Calculated properties

SiAsH (space group Pnma) | HSE06+D3 | E_form: -0.04 eV per atom
beta-NbPt3 | DFT-r2SCAN | signed spin polarisation of the current (majority +, minority −): 0.0 % | ħω_p (minimum over directions): 2.11 eV | free-carrier plasma frequency along the direction where it is highest: 3.42 eV | ρ0λ: 24.1 10⁻¹⁶ Ω m² | ρλ along the best axis: 16.5 10⁻¹⁶ Ω m² | ρ × λ (worst-case axis): 39.2 10⁻¹⁶ Ω m²
Sn2Nb2O7 (space group Fd-3m) | DFT-HSE06 | computed band-gap energy: 1.57 eV; vs expt.: band gap = 2.3 eV (powder, diffuse reflectance absorption edge)
CsBeP (space group C2/m, No. 12) | DFT-r2SCAN (remark: without LO-TO splitting) | top zone-centre optical mode: 679 cm⁻¹
alpha-lithium boron nitride | DFT-HSE06 | computed direct band gap: 5.23 eV
LaPt2AuIn4 (space group P4/mmm, No. 123), element: La | a learned potential, harmonic, on a structure that the potential relaxed and DFT didn't | lowest Γ-point optical phonon frequency from a machine-learned potential (negative if imaginary): 44 cm⁻¹ | ω_max(Γ) (MLIP, no LO-TO splitting): 174 cm⁻¹ | lowest vibrational wavenumber among modes that double the unit cell (machine-learned force field, negative when imaginary): 22 cm⁻¹ | imaginary soft-mode frequency from an ML potential (most negative value, 0 if none): 0 cm⁻¹ | maximum phonon frequency (machine-learning potential): 192 cm⁻¹ | ⟨ωph⟩ (ML potential): 106 cm⁻¹
NaLiY2O4 (space group C2, No. 5) | DFT-r2SCAN | electronic contribution to the dielectric constant from r2SCAN: 3.50
Li2MgH4 (space group I4/mmm, No. 139) | a learned potential, harmonic, on a structure that the potential relaxed and DFT didn't | lowest Γ-point optical phonon frequency from a machine-learned potential (negative if imaginary): 256 cm⁻¹ | ω_max(Γ) (MLIP, no LO-TO splitting): 1341 cm⁻¹ | lowest vibrational wavenumber among modes that double the unit cell (machine-learned force field, negative when imaginary): 140 cm⁻¹ | imaginary soft-mode frequency from an ML potential (most negative value, 0 if none): 0 cm⁻¹ | maximum phonon frequency (machine-learning potential): 1500 cm⁻¹ | ⟨ωph⟩ (ML potential): 666 cm⁻¹
Pt2GaAl2 (space group P-3m1, No. 164) | DFT-PBEsol | ρ(300 K): 7.9 μΩ·cm
Tl2MgSiSe4 (space group Cm) | G0W0 with the Wannier-Mott model (from r²SCAN) (remark: with the binding by the Wannier-Mott model) | computed optical band gap (G0W0-BSE): 2.51 eV
Mn2Os7C (space group P-6m2, No. 187) | DFT-r2SCAN | 1/α at 30.4 nm (TDDFT): 21.9 nm | 1/α at 58.4 nm (TDDFT): 3.7 nm | 30.4 nm reflectivity calculated with time-dependent DFT: 1.47 % | 58.4 nm reflectivity calculated with time-dependent DFT: 40.2 %
WMnP2 (space group P-3m1) | r²SCAN, from the Fermi surface | ⟨ħω_p⟩: 3.59 eV